DFT results

WSe2 (space group P-6m2), at 2 GPa / r2SCAN+rVV10 / hole effective mass mh* harmonically averaged over directions: 0.838 m0 [experiment: WSe2 (2H (Bernal-stacked) bilayer, P63/mmc): hole mass 0.38 m_e (few layers, 2 layers, scanning SET compressibility)]
monoclinic HfTiFe3Sb2 (space group Cm), R3m-ordered / r²SCAN / calculated band gap: 0.87 eV